First-principles data

With vdW-DF3-opt2, we obtain for LiCuInI3 (Cmcm) a magnetic moment of 0.00 μB/atom.
Calculations on AuCu3-type YSn₃ (No. 221) with DFT (r2SCAN) yield a heat of formation of -0.40 eV per atom. In the lab, YSn3 (Pm-3m) shows a formation enthalpy of -209.2 kJ/mol, or -0.5421 eV/atom (calorimetry).
Calculations on CuAu-ordered InAlAs2 (P-4m2) (temperature: 300) with r2SCAN+rVV10 yield a κL,c(300 K) from DFT (r2SCAN) + phonon BTE of 20.08 W/(m·K).
Calculations on TaNbO₃F₃ (No. 160) with DFT (r2SCAN) yield a crystallographic density Dx of 5.04 g cm⁻³, an energy relative to competing phases of 20 meV atom⁻¹, a crystal binding energy relative to isolated atoms of 6.39 eV per atom and a density of states at the Fermi level of 0.23 per eV per atom.
With HSE06, of the electrons alone, at long wavelengths, we obtain for InTaO2F4 (P21/c) an optical anisotropy Δn of 0.303 and a refr. index of 1.723.
Calculations on AgAuO3 (C2) with r2SCAN+rVV10 yield a magnetic moment of 0.00 μB/atom.
Calculations on InCl (No. 225) with optB86b-vdW yield a volume per atom of 32.0 Å³/atom. Experimentally, InCl (P213) has a volume of 29.56 Å³/atom (diffraction).
Calculations on PtTe₄ (No. 166) with r2SCAN+D4 yield a magnetic moment of 0.00 μB/atom.
With DFT (r2SCAN), we obtain for Ca2In (Pnma) a shear modulus of 18 GPa and an elastic modulus (E) of 45 GPa.
With DFT (r2SCAN), we obtain for Cu₄NbPSe₃ (No. 160) a bulk elastic modulus of 73 GPa.
With GW (G0W0 from r2SCAN), we obtain for ZnAl₄ON₄ (No. 160) a computed Eg of 4.96 eV.
Calculations on RuBe₃AlB (No. 160) (temperature: 300, grain: 20) with Boltzmann equation in r2SCAN+rVV10 yield a r2SCAN BTE lattice thermal conductivity at 300 K, averaged over x, y and z of 29.67 W/(m·K), a minimum over directions of the lattice thermal conductivity κl at 300 K from r2SCAN Boltzmann transport of 28.14 W/(m·K), an anisotropy factor κ_lat(max)/κ_lat(min) at T = 300 K from the BTE with the r2SCAN meta-GGA of 1.16, a r2SCAN BTE mode-averaged phonon linewidth normalized by frequency at 300 K of 0.45 %, a proportion of κL due to wave-like phonon tunnelling at 300 K (Boltzmann equation, r2SCAN) of 0.56 % and an average lattice thermal conductivity at 300 K for a grain size of 20 nm (r2SCAN+rVV10) of 9.02 W/(m·K).